DFT results

At the GFN1-xTB (tight binding) level, Ga4P2AsSb (Pmm2) shows a volume of 24.4 Å³/atom. At the rSCAN level, α-Ta5Si3 (I4/mcm) shows a volume of 15.8 Å³/atom. In the lab, it shows a volume of 15.44 Å³/atom (diffraction). According to PBE, CoPd (P-6m2) has a volume of 13.5 Å³/atom. According to PET-OMat-S+D3(BJ) (machine-learned potential), HfZr3O8 (P-4m2) has a volume of 11.2 Å³/atom.